First-principles data

AFQMC on cohesion (with the RPA's size correction) gives NaAlC (P4/nmm) a cohesive energy by AFQMC of 3.99 eV per atom and a share of the cohesive energy that comes from correlation of 38 %. hybrid DFT (HSE06) predicts that NaBa4B3N6 (Im-3m) has a theoretical band gap of 3.21 eV. DFT (r2SCAN) predicts that Cs2CuAuO2 (Imm2) has a theoretical band gap of 1.34 eV. DFT (PBE) predicts that MnTi2O5 (Cmcm) has a formation energy of -2.64 eV/atom. DFT (r2SCAN) predicts that La2ZrO2N2 (I4/mmm) has a net magnetic moment of 0.00 μB/atom. r²SCAN+U predicts that MnCrWO6 (Pc) has a largest atomic moment of 3.31 μB, a magnetisation of 0.00 T and a lead of parallel spins over the best other order of -2 meV per magnetic atom. DFT (r2SCAN) predicts that MnTe (manganese telluride) (P-3m1) has a theoretical least direct gap of 1.91 eV. When MnTe (NiAs type, P63/mmc) is measured, the smallest direct gap is 1.3 eV (approximate). DFT (r2SCAN) gives Cu2MnFeS4 (P1) (remark: the magnetic order is undecided) a net magnetic moment of 0.08 μB/atom. DFT (r2SCAN) gives LuMgNi2P2 (P63/mmc) a formation energy of -0.99 eV/atom. DFT (r2SCAN) gives LuAlO3 (LuAP) (Imma) (no spin) a theoretical least direct gap of 5.21 eV. r²SCAN+rVV10 gives BaN2 (barium pernitride) (C2/c) a volume of 18.1 Å³/atom. In experiments on BaN2 (C2/c), the volume is 18.39 Å³/atom (295 K, diffraction). r²SCAN+U gives Li2FeF4 (C2) a density of 3.24 g/cm³ and an energy above competing phases of 49 meV/atom. DFT (PBEsol) gives W2Mo2N3 (R3m) a formation energy of -0.39 eV/atom. DFT (r2SCAN) predicts that LaPt5 (P6/mmm) has a volume of 18.7 Å³/atom. Experimentally, it has a volume of 18.42 Å³/atom (diffraction). DFT (r2SCAN) gives BaAlNpN3 (Cmcm) a volume of 17.3 Å³/atom. DFT (PBE) predicts that DyPd2B (P6222) has a formation energy of -0.72 eV/atom.